{"compound": "ordered Cd0.4Zn0.6S0.2Se0.8", "space_group": "R3m", "method": "HISS", "theoretical smallest valence-to-conduction band gap at the same k-point [eV]": 2.294, "directionally averaged hole effective mass (harmonic mean) [m_0]": 0.413, "modulus of rigidity (Hill average) [GPa]": 25.22, "VRH Young's modulus [GPa]": 66.82, "elastic tensor component C11 [GPa]": 101.7, "elastic tensor component C12 [GPa]": 44.98}
{"compound": "Cd4Mg3S5Se2", "space_group": "R3m", "system": "in the unit cell of Mg3Zn4S5Se2", "method": "HSE06", "theoretical smallest valence-to-conduction band gap at the same k-point [eV]": 2.911}
{"compound": "In4GaN5", "space_group": "I-4", "method": "HSE06", "theoretical smallest valence-to-conduction band gap at the same k-point [eV]": 0.880, "experiment": "Ga0.2In0.8N (alloy, P63mc): band gap = 0.98 eV (film, 10 K, photoluminescence)"}
{"compound": "MgO3Sn", "space_group": "P21/m", "system": "uniaxial ε_[010] = -2.4%, ε_⊥ = 0", "method": "DSH", "theoretical smallest valence-to-conduction band gap at the same k-point [eV]": 6.188}
{"compound": "KNa2Sc3Se6", "space_group": "Cm", "method": "LDA", "theoretical smallest valence-to-conduction band gap at the same k-point [eV]": 1.781}
{"compound": "O4SiZn2 phase II", "system": "pressure: 9 GPa", "method": "HSE06", "theoretical smallest valence-to-conduction band gap at the same k-point [eV]": 5.037, "experiment": "O4SiZn2 (willemite, R-3) at ambient pressure: band gap = 5.4 eV"}
{"compound": "CdO", "space_group": "I4/m", "method": "HSE06", "theoretical smallest valence-to-conduction band gap at the same k-point [eV]": 1.621, "experiment": "CdO (Fm-3m): smallest direct gap = 2.35 eV (295 K)"}
{"compound": "AuGaS2", "space_group": "I-42d", "method": "B1WC", "theoretical smallest valence-to-conduction band gap at the same k-point [eV]": 0.926}
{"compound": "Mg2Be4S3Se3", "space_group": "P3m1", "method": "HISS+SOC", "theoretical smallest valence-to-conduction band gap at the same k-point [eV]": 4.852, "directionally averaged hole effective mass (harmonic mean) [m_0]": 0.507}
{"compound": "MoN2", "space_group": "P-6m2", "method": "DD-RSH-CAM", "theoretical smallest valence-to-conduction band gap at the same k-point [eV]": 1.590}
{"compound": "cinnabar (HgS)", "system": "strained +0.75% in shear between [0001] and [1-100]", "method": "r²SCAN+D3(BJ)", "theoretical smallest valence-to-conduction band gap at the same k-point [eV]": 1.768, "experiment": "unstrained HgS (α (cinnabar, hexagonal), P3121): band gap = 2.0 eV"}
{"compound": "GeSr2", "space_group": "Fm-3m", "system": "-1.5% [111] uniaxial strain", "method": "GLLB-SC", "theoretical smallest valence-to-conduction band gap at the same k-point [eV]": 1.089}
{"compound": "MoO2", "space_group": "R3m", "method": "rVV10", "theoretical smallest valence-to-conduction band gap at the same k-point [eV]": 1.320}
{"compound": "Al2STe2", "space_group": "I41md", "method": "r2SCAN", "theoretical smallest valence-to-conduction band gap at the same k-point [eV]": 2.109}
{"compound": "Ca6S8Zr", "space_group": "Fm-3m", "method": "HISS+SOC", "theoretical smallest valence-to-conduction band gap at the same k-point [eV]": 3.512}
{"compound": "Ag2MgS4Ti", "space_group": "I-42m", "method": "HSE06", "theoretical smallest valence-to-conduction band gap at the same k-point [eV]": 2.466}
{"compound": "BeBi2Cs4", "space_group": "R-3m", "method": "r²SCAN0", "theoretical smallest valence-to-conduction band gap at the same k-point [eV]": 2.110}
{"compound": "C4HfSiZr2", "space_group": "P3m1", "system": "-1.5% (11-20) biaxial strain", "method": "DD-r²SCANH", "theoretical smallest valence-to-conduction band gap at the same k-point [eV]": 1.598}
{"compound": "ordered Zn0.5Cd0.5At2", "space_group": "P2221", "system": "strained +1.8% in shear between [010] and [001]", "method": "HSE06", "theoretical smallest valence-to-conduction band gap at the same k-point [eV]": 2.667, "strain energy per atom [meV atom⁻¹]": 0.308, "shearing stress (τ) [GPa]": 0.120}
{"compound": "Ca2F2Se", "space_group": "I4/mmm", "method": "r²SCAN+SOC", "theoretical smallest valence-to-conduction band gap at the same k-point [eV]": 3.415}
{"compound": "Be3CdS3Se", "space_group": "Pmm2", "system": "-3% [100] uniaxial strain", "method": "DD-RSH-CAM", "theoretical smallest valence-to-conduction band gap at the same k-point [eV]": 4.151}
{"compound": "H4SY2", "space_group": "R-3m", "method": "DSH", "theoretical smallest valence-to-conduction band gap at the same k-point [eV]": 2.568}
{"compound": "ordered Bi2Se0.5Te2.5", "space_group": "R-3m", "system": "+1.6% [1-100] uniaxial strain", "method": "TASK", "theoretical smallest valence-to-conduction band gap at the same k-point [eV]": 0.838}
{"compound": "CdNa2STe", "space_group": "P3m1", "system": "strained +1.12% in shear between [1-100] and [0001]", "method": "DD-r²SCANH", "theoretical smallest valence-to-conduction band gap at the same k-point [eV]": 2.821}